We ran DFT-PBEsol on BeCdHgZnS₄ [Pm] (remark: without LO-TO splitting) and found that its top optical phonon is 512 cm⁻¹.
When MgAg2TiS4 [I-4] is calculated with DFT-PBEsol, the hole mass (harmonic mean over directions) is 1.012 m_e, the shear modulus (Hill average) is 11.99 GPa, the Young's modulus (Hill average) is 33.89 GPa, the elastic constant C11 is 77.83 GPa and the elastic constant C12 is 58.95 GPa.
We ran HSE06+BSE on Li2BaHfO4 [I-42m] (on the lattice of Li2BaTiO4) and found that its refractive index at 589 nm with excitons is 1.999.
When LiTaSe₃ [R3c] is calculated with MACE-MPA-0 (machine-learned potential), the volume is 22.4 Å³ per atom.
When W3MoS2Se6 [P3m1] is calculated with DFT (LDA), the computed smallest direct gap is 0.721 eV.
When CaBeAsH [P3m1] is calculated with PBEsol+D3(BJ), the volume is 13.5 Å³ per atom.
When InSnF5 [Immm] (-0.75% biaxial strain in the (001) plane) is calculated with DFT (r2SCAN), the energy relative to the unstrained cell is 0.760 meV/atom and the mean in-plane stress, positive in tension is -0.809 GPa.
When YZn₅ [F4̄3m] is calculated with r2SCAN+SOC, the volume is 16.9 Å³ per atom. When YZn5 (P6/mmm) is measured, the volume is 17.00 Å³/atom (diffraction).
We ran DFT (LDA) on ordered GaP₀.₁₂₅As₀.₈₇₅ [R3m] and found that its computed band gap is 0.36 eV.
When TiSe [P6̄m2] is calculated with DFT-PBEsol, the volume is 16.5 Å³ per atom. Experiment gives TiSe (P63/mmc) a volume of 17.06 Å³/atom (diffraction).
When Zr₂Pt₂GaSb [I4̄2d] is calculated with DFT (r2SCAN), the volume is 20.7 Å³ per atom.
When monoclinic HfO2 [P21/c] (-2% biaxial strain in the (010) plane) is calculated with DFT-PBEsol, the volume is 11.0 Å³ per atom. Experiment gives unstrained HfO2 (P21/c) a volume of 11.53 Å³/atom (diffraction).
We ran optB88-vdW on ZrGeO₄ [I4₁/amd] ((001) plane strained biaxially by -0.5%) and found that its computed smallest direct gap is 3.790 eV.
We ran vdW-DF3-opt2 on BaCaZnBi2 [Cmc21] (+1% biaxial strain in the (001) plane) and found that its lowest optical phonon at the zone centre (negative if imaginary) is 37.29 cm⁻¹.
When TiNiCuAl [F4̄3m] ((001) plane strained biaxially by -1%) is calculated with hybrid DFT (HSE06), the density of states within about 0.2 eV of the Fermi level is 0.326 states/eV per atom, the mean Fermi velocity is 4.284 10⁵ m/s, the energy relative to the unstrained cell is 1.359 meV/atom and the mean in-plane stress, positive in tension is -1.666 GPa.
When TiAl3-type Pd3In [I4/mmm] (at 2.5 GPa) is calculated with DFT (r2SCAN) (remark: without LO-TO splitting), the top optical phonon is 206 cm⁻¹.
When TiO₂-B is calculated with r2SCANh, the computed smallest direct gap is 4.276 eV. Experimentally, TiO2 (anatase, I41/amd) has a smallest direct gap of 3.98 eV (experiment quoted from earlier work).
We ran PET-OMat-S (machine-learned potential) on SrMg2Zn2Ga2 [R-3m] and found that its lowest optical phonon at the zone centre (negative if imaginary) is 62.57 cm⁻¹.
We ran r2SCAN+rVV10 on ordered Hf₀.₅Ti₀.₅Se₂ [C2/m] (remark: without LO-TO splitting) and found that its top optical phonon is 271 cm⁻¹.
When Cu₂GeS₂Se [Imm2] ((001) plane strained biaxially by +0.5%) is calculated with r2SCAN+D3(BJ)-ATM, the volume is 19.2 Å³ per atom.
When cubic Laves phase NdIr₂ is calculated with AM05+U, the density of states within about 0.2 eV of the Fermi level is 1.572 states/eV per atom, the spin polarisation near the Fermi level is 58.98 % and the largest spin moment on one atom is 3.335 μB.
When MgAlIn₂ [I4̄m2] ((001) plane strained biaxially by -1.5%) is calculated with DFT-PBEsol (remark: without LO-TO splitting), the top optical phonon is 203 cm⁻¹.
When CoTe₅ [P2/m] is calculated with HISS (remark: doubtful: it relaxed to a cell whose proportions differ from the given one's by over 8%), the density of states within about 0.2 eV of the Fermi level is 0.465 states/eV per atom.
When Li₃Ga [Fm3̄m] is calculated with hybrid DFT (HSE06) (remark: without LO-TO splitting), the top optical phonon is 383 cm⁻¹.